PET-OMat-S (machine-learned potential) run on PtPdSi2 (P21/m), +1.2% uniaxial strain along [001] finished: atomic volume = 15 Å³ per atom
r2SCAN+D3(BJ) run on InGaSeTe (P63mc) finished: atomic volume = 30 Å³ per atom
DFT (PBEsol) run on orthorhombic ordered Sn0.4Ge0.2Si0.4 (Imm2, #44), +1.2% strain applied along the [100] axis finished: atomic volume = 26 Å³ per atom
DFT-LDA run on hexagonal lead selenide (P63/mmc, #194) finished: atomic volume = 28 Å³ per atom; vs experiment: PbSe (Fm-3m): volume = 28.45 Å³/atom (120 K, diffraction)
PBE+U run on EuIr4Al8 (I4/mmm) finished: atomic volume = 16 Å³ per atom
DFT (PBEsol) run on cubic TiW2Al (Fm-3m, #225) finished: atomic volume = 15 Å³ per atom
r2SCAN meta-GGA run on c-sodium tetraselenophosphate finished: atomic volume = 24 Å³ per atom
DFT-LDA run on Tm4CdHgS8 (F-43m) finished: atomic volume = 23 Å³ per atom
DFT (PBEsol) run on ZrSiC2 (P3m1) finished: atomic volume = 13 Å³ per atom
DFT (PBE) run on cubic manganese (Fm-3m, #225) finished: atomic volume = 11 Å³ per atom; vs experiment: Mn (I-43m): volume = 12.20 Å³/atom (diffraction)
DFT-LDA run on hexagonal Na6SbBi (P-6m2, #187) finished: atomic volume = 28 Å³ per atom
MACE-MPA-0 (machine-learned potential) run on monoclinic GaAlB2N4 (Cm, #8), under biaxial strain of -3% in the (100) plane finished: atomic volume = 8 Å³ per atom
DFT (PBEsol) run on trigonal Al3PAs2 (P3m1, #156) finished: atomic volume = 22 Å³ per atom
DFT (PBE) run on rhombohedral yttrium manganite (R3, #146) (remark: not the ground state) finished: atomic volume = 12 Å³ per atom; vs experiment: YMnO3 (P63cm): volume = 12.37 Å³/atom (180 K, diffraction)
DFT (PBEsol) run on monoclinic Li2NiAlO4 (C2/m, #12), under biaxial strain of +3% in the (001) plane finished: atomic volume = 8 Å³ per atom
SevenNet-0 (machine-learned potential) run on rhombohedral silver bismuth selenide (R-3m, #166) finished: atomic volume = 25 Å³ per atom; vs experiment: volume = 24.77 Å³/atom (diffraction)